DFT results

PBE predicts that double perovskite NbEuBa2O6 (Fm-3m) has an E_form of -2.9 eV atom⁻¹.
r2SCAN+U predicts that Fe2VSbO6 (P1) has a largest local moment of 3.41 μ_B and a net magnetization of 0.63 T.
Experiment gives La2GeI2 (R-3m) a volume of 37.51 Å³/atom (diffraction). optB86b-vdW predicts that La2GeI2 (R-3m) has an atomic volume of 37 Å^3/atom.
r2SCAN predicts that CoMnB2 (Pmc2_1) has an atomic volume of 8 Å^3/atom.
r2SCAN gives NiGaO5As (C2/c) an atomic volume of 11 Å^3/atom.
r2SCAN predicts that Na4Co5S10 (C2/m) has a ratio of S(p) PDOS to total DOS at EF of 61 %.
Experiment gives MnO (Fm-3m) a volume of 10.99 Å³/atom (diffraction). r2SCAN+U predicts that B2 MnO has an atomic volume of 10 Å^3/atom.
r2SCAN gives RuNa2F6 (P-31m) a modulus of rigidity of 23 GPa and a Young's modulus of elasticity of 60 GPa.
r2SCAN predicts that Al3Zn2Ni4Co (P4/mmm) has a calculated bandgap of 0.0 eV.
r2SCAN predicts that Y3Eu2P4 (R-3m) (remark: the magnetic order is undecided) has a magnetization M of 1.7 μ_B/atom.
r2SCAN predicts that Rh7Y4Ge6 (I4/mmm) has an atomic volume of 18 Å^3/atom.
Measurements on SiO2 (amorphous, fused silica) find a band gap of 9.0 eV (298 K). HSE06 predicts that SiO2 (P-4m2) has a calculated bandgap of 7.3 eV.
r2SCAN+U gives CoMgO3 (P-1) a largest local moment of 0.93 μ_B, a net magnetization of 0.00 T and a magnetic energy difference ΔE = E_other − EFM (lowest-energy other order) of -8 meV per magnetic atom.
r2SCAN+D4 predicts that ordered Ga0.5Al0.5Cl3 (Cm) has a calculated smallest direct band-gap energy Eg,dir of 4.84 eV.
r2SCAN+rVV10 predicts that NaMnO4H4 (P-1) has an atomic volume of 9 Å^3/atom.
HSE06 gives LiGeTaO5 (Cc) a calculated smallest direct band-gap energy Eg,dir of 5.05 eV.
r2SCAN+rVV10 predicts that BiCaO2Cl (P2_1/m) has a magnetization M of 0.0 μ_B/atom.
HSE06 gives Li3MoO3F3 (R3) a calculated smallest direct band-gap energy Eg,dir of 5.75 eV.
r2SCAN gives FeMnW4B4 (P4/m) a D_calc of 13.98 g/cm^3, a formation energy ΔEcp relative to the most competing phases of -5 meV atom⁻¹, an atomization energy per atom of 6.86 eV atom⁻¹ and an electronic DOS g(EF) of 0.24 per eV per atom.
Measurements on CuFe2O4 (inverse spinel, Fd-3m) find a saturation moment per atom of 0.186 μB. r2SCAN gives CuFe2O4 (R3m) a magnetization M of 0.9 μ_B/atom.
r2SCANh predicts that Pb2Te2O7 (Ima2) has an atomic volume of 15 Å^3/atom.
r2SCAN predicts that chalcopyrite BeGeP2 has a D_calc of 3.41 g/cm^3, a formation energy ΔEcp relative to the most competing phases of -41 meV atom⁻¹ and an atomization energy per atom of 3.95 eV atom⁻¹.
HSE06 gives CuLi4Cl5 (P2/m) a calculated smallest direct band-gap energy Eg,dir of 4.43 eV.
r2SCAN+U predicts that OsCrCa2O6 (P2_1/m) has an E_form of -2.5 eV atom⁻¹.
r2SCAN predicts that InCu3S3 (R-3) has a D_calc of 5.47 g/cm^3, a formation energy ΔEcp relative to the most competing phases of 100 meV atom⁻¹ and an atomization energy per atom of 3.64 eV atom⁻¹.
r2SCAN gives OsBaCs2O6 (Fm-3m) an E_form of -1.8 eV atom⁻¹.
HSE06 gives CaN (R-3m) an E_form of -0.2 eV atom⁻¹.
r2SCAN gives TaHf2LuO8 (I-42m) an E_form of -3.6 eV atom⁻¹.
r2SCAN+rVV10 predicts that VNb3S6 (P6_322) has a maximum spin polarization of the current over all directions of 0.0 %, a largest altermagnetic band splitting of 0.02 eV and an energy of the lowest non-altermagnetic order relative to the lowest altermagnetic order of 1.7 meV per magnetic atom.
r2SCAN+U+rVV10 gives CsCoCl3 (P63/mmc) an E_form of -1.6 eV atom⁻¹.
r2SCAN+rVV10 predicts that HfAu3NaSe4 (P-43m) has an atomic volume of 26 Å^3/atom.
r2SCAN predicts that FeYGe2 (Cmcm) has an atomic volume of 18 Å^3/atom.